Computed values

- Sr2Al7GaS14 (P1): HSE06 highest zone-centre vibration of the computed cell 525.2 cm⁻¹, energy of mixing from SrGa4S7 and SrAl4S7 in the C2/c structure -0.127 meV/atom
- orthorhombic NbWB (Cmcm, No. 63): PBEsol transverse speed of sound in a polycrystal 3.809 km/s, elastic Debye temperature 539.3 K
- monoclinic Hg3S2Se (C2/c, No. 15), on the lattice of Pb3S2Se: r2SCAN lowest optical phonon at the zone centre (negative if imaginary) -32.59 cm⁻¹
- tetragonal HfCo2Cu (P4/mmm, No. 123): rVV10 volume 13.3 Å³/atom
- hexagonal IrAl2 (P-62m, No. 189): LDA volume 14.1 Å³/atom
- trigonal Pb4Ge3Sn (P3m1, No. 156): HSE06 density of states within about 0.2 eV of the Fermi level 0.183 states/eV per atom, shear modulus (Hill average) 16.21 GPa, Young's modulus (Hill average) 42.71 GPa, elastic constant C11 58.00 GPa, elastic constant C12 32.48 GPa, elastic constant C13 23.67 GPa
- NbTiSi2 (Amm2): r2SCAN+SOC volume 15.0 Å³/atom
- Sn3S2SeTe3 (R3): rev-vdW-DF2 (remark: doubtful: it relaxed to a cell whose proportions differ from the given one's by over 8%) bulk modulus 36 GPa
- alpha-zinc diphosphide, +3% biaxial strain in the (001) plane, other dimensions held: HISS computed band gap 2.46 eV; vs observed: unstrained ZnP2 (P41212): band gap = 2.14 eV (300 K, indirect absorption edge)
- SrPtNi (Imma): SevenNet-0 (machine-learned potential) (remark: without LO-TO splitting) top optical phonon 194 cm-1
- hexagonal HfNbC2 (P-6m2, No. 187): MACE-MPA-0 (machine-learned potential) bulk modulus 246 GPa
- tetragonal NaLaHfO4 (P4/nmm, No. 129), on the lattice of NaLaTiO4: GW (G0W0 from r2SCAN) computed band gap 5.26 eV
- triclinic BaCu2TiS3Se (P1, No. 1): PBEsol lowest optical phonon at the zone centre (negative if imaginary) 44.16 cm⁻¹
- hexagonal CaRh3Ga2 (P6/mmm, No. 191): r2SCAN+SOC (remark: doubtful) density of states within about 0.2 eV of the Fermi level 0.492 states/eV per atom
- monoclinic CdHgSeTe (Pm, No. 6), +0.8% uniaxial strain along [001]: Stillinger-Weber (force field) (remark: without LO-TO splitting) top optical phonon 232 cm-1
- trigonal SrCaHg2Sn2 (P3m1, No. 156): HSE12s computed band gap 0.00 eV
- orthorhombic Ti2WMoS2Se6 (Pmm2, No. 25), -2% biaxial strain in the (010) plane: r2SCAN+D3(BJ) density of states within about 0.4 eV of the Fermi level 0.472 states/eV per atom, energy relative to the unstrained cell 10.97 meV/atom, mean in-plane stress, positive in tension -4.451 GPa
- coesite (silica) (C2/c, No. 15), +1.2% biaxial strain in the (100) plane: r2SCAN longest distance from Si to its first shell of neighbours 1.627 Å, strain normal to the (100) plane -0.567 %
- hexagonal BaZnGa (P-6m2, No. 187): PBEsol (remark: without LO-TO splitting) top optical phonon 185 cm-1
- CuSiO3 (Pmma): rev-vdW-DF2+U (remark: not the ground state) largest spin moment on one atom 0.724 μB
- trigonal Sn2HgZn3Te6 (P3m1, No. 156): r2SCAN volume 34.3 Å³/atom
- tetragonal YV2Sn2 (I4/mmm, No. 139): r2SCAN lowest optical phonon at the zone centre (negative if imaginary) 58.31 cm⁻¹
- RbCdYF6 (P312): PBEsol lowest optical phonon at the zone centre (negative if imaginary) 64.41 cm⁻¹, mean electronic relative permittivity 2.064, long-wavelength refractive index (mean over directions) 1.437, birefringence (extraordinary less ordinary index) -0.070
- cubic ScAuGe (F-43m, No. 216), +1.6% uniaxial strain along [111], other dimensions held: r2SCANh computed band gap 0.64 eV